| compound | space group | system | theory | remark | result | expt. |
|---|---|---|---|---|---|---|
| Ag3AsO4 | R3c | -0.5% uniaxial strain along [11-20] | LDA | doubtful: the gap is so narrow that the bands may be crossed or inverted | calculated band gap 0.0 eV | unstrained Ag3AsO4 (P-43n): band gap 1.55 eV (powder, diffuse reflectance) |
| Cr5Al intermetallic | C2/m | - | HSE06 | - | elastic Debye temperature 668.7 K | - |